Experimentally, TlBr (Pm-3m) has a volume of 31.52 Å³/atom (diffraction). rock-salt thallium bromide was studied in DFT-LDA, where its volume equals 33.2 Å³ per atom.

Within rVV10, Sn4HfS4Se6 in P3m1 (at the lattice parameters of Sn4GeS4Se6) is found to have a calculated band gap of 0.45 eV.

Within MS1, Cd3BeN2O in P4/mmm (at the lattice parameters of Ca3BeN2O) is found to have a density of states within about 0.2 eV of the Fermi level of 0.102 states/eV per atom.

Within r2SCAN meta-GGA, AgInSn2 in P4/mmm (strained +4.5% in shear between [100] and [001]) is found to have a lowest optical phonon at the zone centre (negative if imaginary) of 21.62 cm⁻¹.

Within BEEF-vdW, 2H-MoTe2 in P63/mmc (-2% biaxial strain in the (0001) plane) is found to have an energy relative to the unstrained cell of 9.695 meV/atom and a mean in-plane stress, positive in tension of -2.892 GPa.

ordered GeS0.2Te0.8 in R-3m was studied in MACE-MPA-0 (machine-learned potential) (remark: without LO-TO splitting), where its highest zone-center phonon equals 190 cm⁻¹.

Within r2SCAN meta-GGA, W2Ni in Cmmm (at the lattice parameters of W2Mo) (remark: without LO-TO splitting) is found to have a highest zone-center phonon of 186 cm⁻¹.

Within RPA@r²SCAN, Hf3W2 in R-3m is found to have a formation energy of 0.06 eV per atom.

Within GGA-PBEsol, Ir2PdMg3 in Cmmm is found to have a lowest optical phonon at the zone centre (negative if imaginary) of 54.11 cm⁻¹.

Within r2SCAN meta-GGA, B19 VPt in Pmma (uniaxial strain ε = -1.6% along [010]) (remark: without LO-TO splitting) is found to have a highest zone-center phonon of 258 cm⁻¹.

SnSbAs2 in Cm was studied in PET-OMAD-S (machine-learned potential), where its lowest optical phonon at the zone centre (negative if imaginary) equals 67.37 cm⁻¹.

Within GGA-PBEsol, Al2NP in Pmc21 is found to have a lowest optical phonon at the zone centre (negative if imaginary) of 130.0 cm⁻¹.

Experiment gives LiO (P63/mmc) a volume of 8.37 Å³/atom (diffraction). LiO in C2/m was studied in MACE-MPA-0 (machine-learned potential), where its volume equals 9.5 Å³ per atom.

Within MACE-MPA-0 (machine-learned potential), Mg3Cd3Se5Te in P3m1 (uniaxial strain ε = -0.8% along [0001]) is found to have a lowest optical phonon at the zone centre (negative if imaginary) of 23.62 cm⁻¹.

Within mBEEF, MoN2 (molybdenum dinitride) in P63/mmc (P = 5 GPa) is found to have a calculated smallest direct gap of 1.276 eV.

Li2H4O2BrI in Pmm2 (+1% strain along the [001] axis, no transverse cell relaxation) was studied in SevenNet-0+D3(BJ) (machine-learned potential), where its energy relative to the unstrained cell equals 0.196 meV/atom and its uniaxial stress, positive in tension equals 0.455 GPa.

Measurements on MgSO4 (Pnma) at ambient pressure find a highest zone-centre phonon of 1256 cm⁻¹ (powder, Raman spectroscopy). Within PET-OMAD-S (machine-learned potential), α-magnesium sulfate (P = 5 GPa) (remark: without LO-TO splitting) is found to have a highest zone-center phonon of 1264 cm⁻¹.

Au2ZnGa2 in P-3m1 (at the lattice parameters of Pt2ZnGa2) was studied in DFT-LDA, where its density of states within about 0.2 eV of the Fermi level equals 0.276 states/eV per atom.

Within r2SCAN meta-GGA, CuAgCdSiS2Te2 in C2 is found to have a formation energy of -0.38 eV per atom.

ordered K0.4Na0.6H in C2/m was studied in r2SCAN meta-GGA, where its lattice constant a equals 12.61 Å, its lattice constant b equals 3.674 Å, its lattice constant c equals 9.091 Å, its density equals 1.460 g/cm³, its mean distance to the nearest neighbour equals 2.406 Å and its β of the conventional cell equals 124.7 °.

Within HSE06 hybrid DFT, c-zirconium(IV) nitride (+1% equibiaxial strain in (110), other strain components zero) (remark: without LO-TO splitting) is found to have a highest zone-center phonon of 681 cm⁻¹.

Within SG4, MgTiCuIn in P4mm is found to have a density of states within about 0.2 eV of the Fermi level of 0.785 states/eV per atom, a mean Fermi velocity of 2.706 10⁵ m/s, a Drude plasma energy (mean over directions) of 3.458 eV, a Drude plasma energy (in the basal plane) of 3.544 eV, a Drude plasma energy (along c) of 3.278 eV and a resistivity times mean free path, ρλ (mean over directions) of 14.00 10⁻¹⁶ Ω m².

Within r2SCAN meta-GGA, C15 TaCo2 is found to have a lowest optical phonon at the zone centre (negative if imaginary) of 124.4 cm⁻¹.

Mg2CdZnSe4 in Cm was studied in MACE-MPA-0 (machine-learned potential), where its shear modulus (Hill average) equals 17.71 GPa, its Young's modulus (Hill average) equals 47.08 GPa, its highest zone-centre vibration of the computed cell equals 265.3 cm⁻¹, its energy of mixing from Cd3ZnSe4 and Mg3ZnSe4 in the Cm structure equals 5.521 meV/atom, its Poisson's ratio (Hill average) equals 0.329 and its longitudinal speed of sound in a polycrystal equals 4.091 km/s.

In experiments on unstrained TeO2 (α, P41212), the optical gap is 3.75 eV. alpha-tellurium dioxide in P41212 (ε_biax = -1% in the (110) plane) was studied in HISS, where its calculated band gap equals 4.72 eV.

Within r2SCAN meta-GGA, SnPbGe3Si3 in Pm (ε_biax = -2% in the (001) plane) is found to have a longest distance from Pb to its first shell of neighbours of 2.808 Å and a strain normal to the (001) plane of 1.196 %.

Within DFT-LDA, CdTiN2 in R-3m is found to have a shear modulus (Hill average) of 76.78 GPa, a Young's modulus (Hill average) of 206.7 GPa, an elastic constant C11 of 416.3 GPa, an elastic constant C12 of 134.6 GPa and an elastic constant C13 of 138.2 GPa.

Within GGA-PBEsol, PoAlGaS4 in I-4 is found to have a volume of 23.3 Å³ per atom.

Within N12-SX, Y2Pt3AuAl2 in P3m1 is found to have a calculated band gap of 0.00 eV.

ordered PbSe0.25S0.5Te0.25 in Cmmm was studied in MACE-MPA-0 (machine-learned potential), where its volume equals 30.2 Å³ per atom.

Mg2Rh4GaSi in P4/mmm was studied in MACE-MPA-0 (machine-learned potential), where its formation energy equals -0.75 eV per atom.

MgLi2SiSSe3 in Cm was studied in r2SCAN meta-GGA, where its calculated band gap equals 2.96 eV.